Simulation summary

orthorhombic Ir<sub>2</sub>Co<sub>3</sub>PtAl<sub>2</sub> in Pmmm, orthorhombic, +1% biaxial strain in the (001) plane by r2SCAN -> atomic volume 13.3 Å³ per atom
TiPt5P in P4/mmm by LDA -> DOS near E<sub>F</sub> (about ±0.2 eV) 0.623 states/eV per atom
trigonal Hf<sub>2</sub>MoSiC<sub>4</sub> in P3m1, trigonal by RPA@r2SCAN -> ΔH<sub>f</sub> 0.05 eV/atom
trigonal InGeP in P3m1, trigonal, -0.75% biaxial strain in the (0001) plane by PBEsol -> atomic volume 24.3 Å³ per atom
tetragonal ScTaAu<sub>8</sub> in P4/m, tetragonal by MACE-MPA-0 (machine-learned potential) -> ΔH<sub>f</sub> -0.26 eV/atom
tetragonal TiMo<sub>5</sub>Ir<sub>2</sub> in P-4m2, tetragonal by vdW-DF3-opt1 (remark: doubtful: it includes the strain energy of another functional's geometry) -> ΔH<sub>f</sub> -0.24 eV/atom
trigonal CsHgGaF<sub>6</sub> in P312, trigonal by OFR2 -> ΔH<sub>f</sub> -2.29 eV/atom
orthorhombic CdGa<sub>3</sub> in Cmmm, orthorhombic by PBEsol+D3 (remark: doubtful) -> avg. Fermi velocity v<sub>F</sub> 11.67 10⁵ m/s
tetragonal Sr<sub>3</sub>CdV<sub>4</sub>O<sub>12</sub> in P4/mmm, tetragonal by PBE+U -> atomic volume 11.9 Å³ per atom
monoclinic Ag<sub>5</sub>Au<sub>2</sub> in C2/m, monoclinic, +2% biaxial strain in the (100) plane by PBEsol -> atomic volume 16.9 Å³ per atom
tetragonal mercurous fluoride (HgF) in I4/mmm, tetragonal, at 1.5 GPa by LDA -> atomic volume 16.5 Å³ per atom [expt.: HgF (I4/mmm) at ambient pressure: volume 18.25 Å³/atom (diffraction)]
Mo₂ReS₄Se₂ in No. 8, under 4 GPa pressure by LDA -> DOS near E<sub>F</sub> (about ±0.2 eV) 0.524 states/eV per atom